DFT results

Task: estimate the r2SCAN result for TlInBr2 (space group R-3m).
Answer: volume per atom 36.9 Å^3/atom

Task: estimate the r2SCAN result for LuNi2Tl (space group Fm-3m).
Answer: volume per atom 16.4 Å^3/atom

Task: estimate the r²SCAN+rVV10 result for KSbS3 (space group Pc, #7).
Answer: volume per atom 28.6 Å^3/atom

Q: What does r2SCAN give for grattarolaite (Fe3O3(PO4))?
A: The volume per atom is 11.5 Å^3/atom.
Experimentally, it has a volume of 11.54 Å³/atom (diffraction).

Task: estimate the r2SCAN result for RbNa2P (space group Fm-3m, #225).
Answer: volume per atom 24.7 Å^3/atom

Task: estimate the r2SCAN result for BaMnP (space group P4/nmm).
Answer: volume per atom 28.0 Å^3/atom

Q: What does r²SCAN+rVV10 give for (PH2Cl)(PCl3)(POCl3)·H2O (space group P1, #1)?
A: The volume per atom is 22.0 Å^3/atom.

Q: What does r2SCAN give for CsSbF6 (space group Fm-3m, #225)?
A: The volume per atom is 29.3 Å^3/atom.
In experiments on CsSbF6 (R-3), the volume is 18.62 Å³/atom (diffraction).